Calculated properties

Formula; Space group; Case; experiment; Functional; Remark; Result
monoclinic CdZnTe2; No. 8; biaxial ε_∥ = -1.5%, (001) plane; -; r²SCAN; -; volume 31.3 Å³ per atom
CsKAgInCl6; P42/mmc; -; -; PET-OMat-S (machine-learned potential); -; bulk modulus 22 GPa
tetragonal MnFe2Ni2; No. 123; under uniaxial strain of -1.5% in the [001] direction; -; PBE; doubtful; "density of states within about 0.2 eV of the Fermi level 1.037 states/eV per atom; spin polarisation near the Fermi level 10.83 %; largest spin moment on one atom 2.625 μB; energy relative to the unstrained cell 1.504 meV/atom; uniaxial stress, positive in tension -2.745 GPa"
3C-SiC; F-43m; -; -; MS2; doubtful: it includes the strain energy of another functional's geometry; energy relative to the Cm structure -933.0 meV/atom
δ-WN; P-6m2; -; volume 10.23 Å³/atom (diffraction); LAK; -; volume 10.3 Å³ per atom
rhombohedral TaVCN; No. 160; -; -; WC; -; "density of states within about 0.2 eV of the Fermi level 0.417 states/eV per atom; mean Fermi velocity 4.759 10⁵ m/s"
Na2S; Pnma; -; -; PBE; -; theoretical band gap 2.25 eV
rhombohedral InGa2AlO6; No. 146; biaxial ε_∥ = -1.2%, (0001) plane; -; SevenNet-0 (machine-learned potential); -; "energy relative to the unstrained cell 3.724 meV/atom; mean in-plane stress, positive in tension -4.801 GPa"
MnSnNAs; P3m1; on the lattice of MnSnNSb; -; RPBE; -; net moment 0.72 μB per atom
CdCO; I212121; +2% biaxial strain in the (001) plane; -; PBEsol; -; "energy relative to the unstrained cell 0.785 meV/atom; mean in-plane stress, positive in tension 0.490 GPa"
MgSnO2; P21/m; +1% uniaxial strain along [010]; -; r²SCAN0; -; theoretical band gap 3.53 eV
orthorhombic Co4GeSi; No. 26; spin polarization neglected; -; r²SCAN; doubtful: it includes the strain energy of another functional's geometry; energy relative to the ferromagnetic start 72.59 meV per Co atom
cubic CoPt; No. 221; -; CoPt (CuAuI type, P4/mmm): ordered moment 1.6 μB (for Co, ordered); PBE; -; "density of states within about 0.2 eV of the Fermi level 1.678 states/eV per atom; mean Fermi velocity 2.378 10⁵ m/s; spin polarisation near the Fermi level -87.41 %; largest spin moment on one atom 1.993 μB; energy relative to the CuPt type structure 118.5 meV/atom"
monoclinic Ga4P2AsSb; No. 8; -; -; PBE; -; mean distance from the Ga site to its 4 nearest neighbours 2.489 Å
monoclinic Pb3CdSe4; No. 12; biaxial ε_∥ = -1.5%, (100) plane; -; PET-MAD-S 1.6 (machine-learned potential); -; "energy relative to the unstrained cell 2.743 meV/atom; mean in-plane stress, positive in tension -1.027 GPa"
CoNiO4; -; 2D sheet, uniaxial strain of +1% parallel to the shortest primitive vector; -; PBEsol; -; transverse strain in the plane -0.277 %
LiFePO4; Pnma; -1% biaxial strain in the (001) plane; unstrained LiFePO4 (olivine, orthorhombic, Pnma): ordered moment 4.09 μB (for Fe, quoted from earlier work); LAK; -; largest spin moment on one atom 3.673 μB
1T-TiSe2; No. 164; biaxial ε_∥ = -1%, (0001) plane; -; r²SCAN+D3(BJ); -; strain normal to the (0001) plane 0.621 %
orthorhombic ZrTi3Si4; No. 25; -; -; RPBE; doubtful: it includes the strain energy of another functional's geometry; energy of formation -0.47 eV per atom
hexagonal SiO2; No. 181; under uniaxial strain of -0.75% in the [1-100] direction; -; PBEsol; -; "energy relative to the unstrained cell 0.339 meV/atom; uniaxial stress, positive in tension -0.914 GPa"
cubic LaB6; No. 221; at a pressure of 10 GPa; -; r²SCAN+D3(BJ); -; density of states within about 0.2 eV of the Fermi level 0.112 states/eV per atom
rhombohedral MgPbO3; No. 161; -; -; PBE; -; mean electron mass 0.28 electron masses
orthorhombic In4P2AsSb; No. 38; -; -; HSE06; doubtful: the step to a band edge, which was taken from another method's bands, may not hold here; theoretical band gap 0.00 eV
tetragonal CoPdSi2; No. 99; -; -; PET-OMat-S (machine-learned potential); without LO-TO splitting; top optical phonon 374 cm⁻¹